TeO2 [C2] | r2SCAN | shear modulus 15.2 GPa | Young's modulus 38.8 GPa | Poisson ratio 0.28 | density 5.55 g/cm³ | hydrostatic bulk modulus 25.2 GPa | universal anisotropy index 5.2; vs experiment: TeO2 (P43212): bulk modulus 45.3 GPa (single crystal, 303 K, resonant ultrasound spectroscopy); TeO2 (amorphous): Young's modulus 50.7 GPa (298 K, ultrasonic); TeO2 (paratellurite, P41212): shear modulus 19 GPa (298 K, isotropic average); TeO2 (phase not stated): density 5.91 g/cm³ (one of two forms listed, form not named); TeO2 (tetragonal, P41212): Poisson's ratio 0.314 (298 K, Hill average from single-crystal constants, ultrasonic pulse)